Simulation summary

HSE06 hybrid DFT gives tetragonal BaRu2Sn2 intermetallic (space group I4/mmm) a calculated band gap E_g of 0.0 eV.

HSE06 hybrid DFT gives trigonal AgAl5 intermetallic (space group P-3m1) a calculated band gap E_g of 0.0 eV.

revPBE0+SOC gives orthorhombic scandium yttrium nitride ScYN2 (space group Pmmn) a calculated band gap E_g of 1.6 eV.

r2SCAN meta-GGA predicts that tetragonal ordered In0.25Al0.75Sb (space group I-42m) (biaxially strained by +2% in the (100) plane) has a calculated band gap E_g of 1.1 eV.

r2SCAN+SOC gives orthorhombic TaPt5 intermetallic (space group Cmmm) (at 2 GPa) a calculated band gap E_g of 0.0 eV.

MS2 gives hexagonal tantalum titanium nitride TaTiN2 (space group P-62m) a calculated band gap E_g of 0.0 eV.

In the lab, CuGaS0.5Se1.5 (alloy, I-42d) at ambient pressure shows an optical gap of 1.67 eV (absorption). DFT (PBEsol) gives monoclinic Cu2Ga2SSe3 (space group C2) (at 3 GPa) a calculated band gap E_g of 0.5 eV.

r2SCAN+rVV10 gives In5P2Sb3 (space group R3m) a calculated band gap E_g of 0.0 eV.

Experiment gives CdSe0.2Te0.8 (alloy, F-43m) a band gap of 1.43 eV (photoluminescence). HSE06 hybrid DFT gives rhombohedral ordered CdSe0.2Te0.8 (space group R-3m) a calculated band gap E_g of 0.0 eV.

HSE06 hybrid DFT predicts that rhombohedral Al2In3P3Sb2 (space group R3m) (lattice fixed to that of In3Al2P3As2) has a calculated band gap E_g of 0.5 eV.

HISS predicts that trigonal mercury tin selenide HgSnSe (space group P3m1) has a calculated band gap E_g of 0.2 eV.

HSE06 hybrid DFT predicts that Ga2SiTe (space group I-42d) has a calculated band gap E_g of 1.5 eV.

HSE06 hybrid DFT gives MgCd2S2Se (space group I-4m2) (+2.4% biaxial strain in the (001) plane) a calculated band gap E_g of 2.4 eV.

r2SCAN meta-GGA gives tetragonal GeIrLaN (space group P4/nmm) a calculated band gap E_g of 0.0 eV.

HSE06 hybrid DFT predicts that orthorhombic ordered Sn0.375Si0.125Ge0.5 (space group Amm2) has a calculated band gap E_g of 0.0 eV.

HSE06 hybrid DFT predicts that tetragonal aluminum rhodium nickel carbide AlRh2NiC (space group P4/mmm) has a calculated band gap E_g of 0.0 eV.